{"compound": "D019 Fe3Ga", "system": "(0001) biaxial strain, ε_∥ = +3%, ε_⊥ = 0", "method": "DFT (PBEsol)", "total magnetic moment per atom [μB per atom]": 1.65}
{"compound": "monoclinic Ru6Cu2IrCo6", "space_group": "Cm", "method": "r2SCAN meta-GGA", "remark": "not the ground state; doubtful: two programs disagree under PBEsol", "total magnetic moment per atom [μB per atom]": 1.13}
{"compound": "tetragonal FeAlSn", "space_group": "I4mm", "system": "+1.5% (001) biaxial strain", "method": "vdW-DF-cx", "total magnetic moment per atom [μB per atom]": 0.33}
{"compound": "MnCu2B4", "space_group": "Immm", "method": "DFT-LDA", "total magnetic moment per atom [μB per atom]": 0.23}
{"compound": "tetragonal Fe4Co5", "space_group": "I4/mmm", "method": "DFT-LDA", "total magnetic moment per atom [μB per atom]": 2.10}
{"compound": "tetragonal Pt2CoAl4", "space_group": "P4/mmm", "method": "r2SCAN+rVV10", "total magnetic moment per atom [μB per atom]": 0.21}
{"compound": "tetragonal BaLuCuFeO5", "space_group": "P4mm", "system": "+0.75% [110] uniaxial strain", "method": "HSE06 hybrid DFT", "remark": "not the ground state", "total magnetic moment per atom [μB per atom]": 0.56}
{"compound": "orthorhombic Au2FeGeSe4", "space_group": "Pmn21", "method": "mBEEF", "remark": "not the ground state", "total magnetic moment per atom [μB per atom]": 0.46}
{"compound": "monoclinic Cs4IrS4", "space_group": "C2/m", "method": "optB88-vdW", "remark": "not the ground state", "total magnetic moment per atom [μB per atom]": 0.33}
{"compound": "1T-VTe2", "space_group": "P-3m1", "system": "+3% (0001) biaxial strain", "method": "rev-vdW-DF2", "total magnetic moment per atom [μB per atom]": 0.37}
{"compound": "monoclinic Fe4ZnGa", "space_group": "C2/m", "system": "↑↑ spin arrangement", "method": "DFT-LDA", "total magnetic moment per atom [μB per atom]": 1.37}
{"compound": "tetragonal Sr2Rh4NiP3", "space_group": "P-4m2", "method": "DFT (PBEsol)", "total magnetic moment per atom [μB per atom]": 0.02}
{"compound": "tetragonal CrRh4", "space_group": "I4/m", "method": "r2SCAN meta-GGA", "total magnetic moment per atom [μB per atom]": 0.35}
{"compound": "trigonal TlNiAlF6", "space_group": "P312", "method": "SCAN+rVV10", "total magnetic moment per atom [μB per atom]": 0.22}
{"compound": "monoclinic Ni7Cu3", "space_group": "C2/m", "method": "DFT-LDA", "total magnetic moment per atom [μB per atom]": 0.30, "expt.": "Cu0.3Ni0.7 (alloy): saturation moment per atom 0.17 μB (150 K, 23.4 nm thick film, at 4.5 kOe, polarized neutron reflectometry)"}
{"compound": "trigonal Sc2MnCo3", "space_group": "P-3m1", "system": "constrained to the Sc2MnRh3 lattice", "method": "mBEEF", "total magnetic moment per atom [μB per atom]": 0.96}
{"compound": "tetragonal W2CoPtNi2", "space_group": "P4mm", "method": "r2SCAN meta-GGA", "total magnetic moment per atom [μB per atom]": 0.36}
{"compound": "TaVZr2Se8", "space_group": "P-1", "method": "r2SCAN+rVV10", "total magnetic moment per atom [μB per atom]": 0.17}
{"compound": "tetragonal CoNi2Ga", "space_group": "P4/mmm", "system": "-1% (001) biaxial strain", "method": "LDA (VWN)", "total magnetic moment per atom [μB per atom]": 0.45}
{"compound": "FePd2Ni", "space_group": "P2/m", "system": "at 8 GPa", "method": "WC", "total magnetic moment per atom [μB per atom]": 1.09}
{"compound": "trigonal MnCo3Al2", "space_group": "P-3m1", "system": "+1.5% [0001] uniaxial strain", "method": "r2SCAN meta-GGA", "total magnetic moment per atom [μB per atom]": 0.74}
{"compound": "rhombohedral Cd2CrAl3O8", "space_group": "R-3m", "system": "under +3.38% shear between [11-20] and [0001]", "method": "r2SCAN meta-GGA", "total magnetic moment per atom [μB per atom]": 0.21}
{"compound": "CaCu5-type YCo5", "system": "[11-20] axis strained by +2%, remaining dimensions unchanged", "method": "DFT (PBEsol)", "total magnetic moment per atom [μB per atom]": 1.15, "expt.": "YCo5 (P6/mmm): net moment 1.4 μB/atom (at 4 K, by SQUID magnetometry, on a single crystal)"}
{"compound": "tetragonal MnNi", "space_group": "P4/mmm", "system": "constrained to the MnPd lattice", "method": "rSCAN", "total magnetic moment per atom [μB per atom]": 0.00}